Simulation summary

| crystal | space group | system | theory | remark | result | experimental value |
|---|---|---|---|---|---|---|
| Zn2Si2PSb2As | C2 | +4.5% biaxial strain in the (001) plane | WC | doubtful: the gap is so narrow that the bands may be crossed or inverted | theoretical VBM–CBM gap 0.0 eV | - |
| Rb₂AsGeH | P2₁/m | keeping the Rb₂AsSnH lattice | HSE06 hybrid DFT | - | theoretical VBM–CBM gap 0.4 eV | - |
| cubic TaPb₂ScO₆ | Fm3̄m | - | DFT (PBEsol) | - | theoretical VBM–CBM gap 2.5 eV | - |
| Lu₄Sb₂BiAs | R3m | R3m-type order, 20% pairs of dissimilar atoms | r2SCAN meta-GGA | - | mean atomic volume 27 Å³/atom | - |
| Cu₆IrNi | P4/mmm | - | PET-OMat-S (machine-learned potential) | - | Voigt–Reuss–Hill shear modulus 52.09 GPa; VRH-averaged elastic modulus E 142.0 GPa; elastic stiffness coefficient c11 277.7 GPa; elastic stiffness coefficient c12 86.16 GPa; elastic stiffness coefficient c13 159.5 GPa; elastic stiffness coefficient c33 188.0 GPa | - |
| B₆NP₅ | Pmm2 | +3% (001) biaxial strain, out-of-plane dimension fixed | r2SCAN+D4 | - | theoretical VBM–CBM gap 1.1 eV | - |
| Co2V2O7 | C2/c | - | r2SCAN meta-GGA | - | mean atomic volume 13 Å³/atom | Co2V2O7 (P21/c): volume = 11.71 Å³/atom (diffraction) |
| Al₅Cu₃NiPt | P4mm | - | r2SCAN meta-GGA | - | mean atomic volume 13 Å³/atom | - |